Ca3MgSe4 (P4/mmm, tetragonal) by r²SCAN+rVV10 => volume per atom 24.5 Å³/atom
Sr8Cu8BrF31 (Cm, monoclinic) by r²SCANh => volume per atom 14.4 Å³/atom
Ba2SnTe3 (Pnma, orthorhombic) by r²SCAN+rVV10 => volume per atom 44.5 Å³/atom
tetragonal CsAuI3 perovskite by r²SCAN+rVV10 => volume per atom 40.5 Å³/atom [measured: volume = 41.49 Å³/atom (297 K, diffraction)]
SmCd2Pb (P4/mmm, tetragonal) by r²SCAN+rVV10 => volume per atom 24.9 Å³/atom
Sb2S3 (R-3m, rhombohedral) by HSE06+D3 => volume per atom 23.0 Å³/atom [measured: Sb2S3 (Pnma): volume = 24.36 Å³/atom (diffraction)]
Ag2ZnSnTe4 (I-4, tetragonal) by r2SCAN => volume per atom 32.2 Å³/atom
Cu6ZnGe (P-6m2, hexagonal) by r²SCAN+rVV10 => volume per atom 11.9 Å³/atom